{"formula": "GeSe", "case": "2D form, uniaxial strain εxx = +0.75%, x ∥ shortest lattice vector", "xc": "GGA-PBEsol", "a [Å]": 3.971, "unit-cell edge length b [Å]": 4.044, "average nearest-neighbor distance [Å]": 2.502, "out-of-plane distance between the outermost atoms [Å]": 2.650, "shortest Se nearest-neighbour distance [Å]": 2.502, "longest Se–neighbour distance in the first coordination sphere [Å]": 2.678}
{"formula": "ordered GeSe0.5Te0.5", "sg": "R-3m, No. 166", "xc": "GGA-PBE", "a [Å]": 4.131, "c [Å]": 20.18, "theoretical density [g/cm^3]": 5.875, "average nearest-neighbor distance [Å]": 2.889}
{"formula": "SnSi7C8", "sg": "P3m1", "xc": "r²SCAN", "a [Å]": 3.138, "c [Å]": 20.65, "theoretical density [g/cm^3]": 3.881, "average nearest-neighbor distance [Å]": 1.896}
{"formula": "HLiO6Ta2", "sg": "R3, No. 146", "case": "P = 10 GPa", "xc": "GGA-PBE", "a [Å]": 4.811, "c [Å]": 14.01, "theoretical density [g/cm^3]": 8.264, "average nearest-neighbor distance [Å]": 1.732, "shortest H nearest-neighbour distance [Å]": 1.513, "longest H–neighbour distance in the first coordination sphere [Å]": 1.513}
{"formula": "MoN3W2", "sg": "P3m1, No. 156", "case": "+2% equibiaxial strain in (0001)", "xc": "GGA-PBE", "a [Å]": 2.989, "c [Å]": 18.90, "theoretical density [g/cm^3]": 11.49, "average nearest-neighbor distance [Å]": 1.988, "shortest Mo nearest-neighbour distance [Å]": 1.976, "longest Mo–neighbour distance in the first coordination sphere [Å]": 2.065}
{"formula": "NbSn2", "sg": "Fddd, No. 70", "experiment": "a = 5.648, b = 9.86, c = 19.127 Å (diffraction, on the paper's own axes), density 8.08 g/cm³", "xc": "GGA-PBEsol", "a [Å]": 5.626, "unit-cell edge length b [Å]": 9.812, "c [Å]": 19.06, "theoretical density [g/cm^3]": 8.342, "average nearest-neighbor distance [Å]": 2.870, "shortest Nb nearest-neighbour distance [Å]": 2.829}
{"formula": "CoGa3Ho8", "sg": "P63mc, No. 186", "xc": "GGA-PBE", "a [Å]": 9.961, "c [Å]": 6.902}
{"formula": "LaO6Sc2Y", "sg": "P3m1, No. 156", "xc": "GGA-PBEsol", "a [Å]": 3.599, "c [Å]": 11.36, "theoretical density [g/cm^3]": 5.390, "average nearest-neighbor distance [Å]": 2.201}
{"formula": "Al2Ni5Pt", "sg": "R-3m, No. 166", "case": "P = 4 GPa", "xc": "GGA-PBE", "a [Å]": 4.053, "c [Å]": 20.03, "theoretical density [g/cm^3]": 9.488, "average nearest-neighbor distance [Å]": 2.422, "shortest Ni nearest-neighbour distance [Å]": 2.363, "longest Ni–neighbour distance in the first coordination sphere [Å]": 3.045}
{"formula": "Cd3SeTe2", "sg": "P3m1, No. 156", "xc": "DFT-LDA", "a [Å]": 4.429, "c [Å]": 10.82, "theoretical density [g/cm^3]": 6.063, "average nearest-neighbor distance [Å]": 2.680}
{"formula": "Cr4Cu3GdO12", "sg": "Immm, No. 71", "xc": "PBE+U", "a [Å]": 7.392, "unit-cell edge length b [Å]": 7.410, "c [Å]": 7.416}
{"formula": "GaIn3O8Zn2", "sg": "R-3m, No. 166", "case": "-1.2% equibiaxial strain in (0001)", "xc": "r²SCAN", "a [Å]": 6.176, "c [Å]": 15.26, "theoretical density [g/cm^3]": 6.649, "average nearest-neighbor distance [Å]": 2.032, "shortest Zn nearest-neighbour distance [Å]": 1.967, "longest Zn–neighbour distance in the first coordination sphere [Å]": 2.022}
{"formula": "Lu2O6ScY", "sg": "R32, No. 155", "case": "P = 12 GPa", "xc": "GGA-PBEsol", "remark": "doubtful", "a [Å]": 5.605, "c [Å]": 13.53, "shortest Lu nearest-neighbour distance [Å]": 2.097, "longest Lu–neighbour distance in the first coordination sphere [Å]": 2.135}
{"formula": "TaNbN2", "sg": "Imm2", "case": "+2.4% biaxial strain in the (001) plane", "xc": "GGA-PBEsol", "a [Å]": 3.000, "unit-cell edge length b [Å]": 5.868, "c [Å]": 5.009, "theoretical density [g/cm^3]": 11.37, "average nearest-neighbor distance [Å]": 2.225, "shortest Nb nearest-neighbour distance [Å]": 2.224}
{"formula": "InAlSe3", "sg": "R-3c", "case": "at 8 GPa", "xc": "GGA-PBE", "a [Å]": 6.618, "c [Å]": 16.67, "theoretical density [g/cm^3]": 5.968, "average nearest-neighbor distance [Å]": 2.495, "shortest Al nearest-neighbour distance [Å]": 2.482, "longest Al–neighbour distance in the first coordination sphere [Å]": 2.482}
{"formula": "ordered Mg0.5Zn0.5O", "sg": "P-4m2, No. 115", "case": "+1% equibiaxial strain in (001)", "xc": "GGA-PBE", "a [Å]": 3.317, "c [Å]": 4.480, "theoretical density [g/cm^3]": 4.100, "average nearest-neighbor distance [Å]": 1.995, "shortest O nearest-neighbour distance [Å]": 1.989, "longest O–neighbour distance in the first coordination sphere [Å]": 2.014}
{"formula": "hexagonal MoSi2", "experiment": "a = 4.596, c = 6.55 Å (CrSi2 type, hexagonal, 300 K), density 6.29 g/cm³ (C40, hexagonal, X-ray)", "xc": "GGA-PBEsol", "a [Å]": 4.576, "c [Å]": 6.570, "theoretical density [g/cm^3]": 6.359, "average nearest-neighbor distance [Å]": 2.553}
{"formula": "GeO6Si2", "sg": "C2, No. 5", "case": "+1.5% equibiaxial strain in (001)", "xc": "GGA-PBE", "a [Å]": 8.935, "unit-cell edge length b [Å]": 5.073, "c [Å]": 5.540, "theoretical density [g/cm^3]": 2.973, "average nearest-neighbor distance [Å]": 1.646, "shortest Si nearest-neighbour distance [Å]": 1.629}
{"formula": "NiPt", "sg": "P3m1", "case": "spins alternating (11-20) planes", "xc": "GGA-PBE", "a [Å]": 2.712, "c [Å]": 12.80, "theoretical density [g/cm^3]": 15.55, "average nearest-neighbor distance [Å]": 2.561}
{"formula": "CdO4SnZn", "sg": "Pmma, No. 51", "xc": "GGA-PBEsol", "a [Å]": 6.168, "unit-cell edge length b [Å]": 3.268, "c [Å]": 8.950, "theoretical density [g/cm^3]": 6.636, "average nearest-neighbor distance [Å]": 2.033, "shortest Sn nearest-neighbour distance [Å]": 1.984}
{"formula": "GaInPSb", "sg": "Pm, No. 6", "xc": "GGA-PBE", "a [Å]": 7.088, "unit-cell edge length b [Å]": 4.270, "c [Å]": 7.442, "theoretical density [g/cm^3]": 4.973, "average nearest-neighbor distance [Å]": 2.535, "∠(a, c) of the conventional cell [deg]": 90.06}
{"formula": "CrHf2N5Nb2", "sg": "I4/mmm, No. 139", "case": "+1.2% equibiaxial strain in (001)", "xc": "GGA-PBEsol", "a [Å]": 3.144, "c [Å]": 21.70, "theoretical density [g/cm^3]": 10.29, "average nearest-neighbor distance [Å]": 2.115, "shortest N nearest-neighbour distance [Å]": 2.040, "longest N–neighbour distance in the first coordination sphere [Å]": 2.296}
{"formula": "beta-SnTe", "experiment": "a = 6.313 Å (fcc, 298 K), density 6.4 g/cm³ (rock salt, 300 K)", "xc": "GGA-PBEsol", "a [Å]": 6.287, "theoretical density [g/cm^3]": 6.584, "average nearest-neighbor distance [Å]": 3.143}
{"formula": "CoGe2Ni3Si2", "sg": "Pm, No. 6", "case": "-0.8% equibiaxial strain in (010)", "xc": "GGA-PBE", "a [Å]": 5.323, "unit-cell edge length b [Å]": 3.327, "c [Å]": 5.777, "theoretical density [g/cm^3]": 7.083, "average nearest-neighbor distance [Å]": 2.311, "shortest Si nearest-neighbour distance [Å]": 2.266}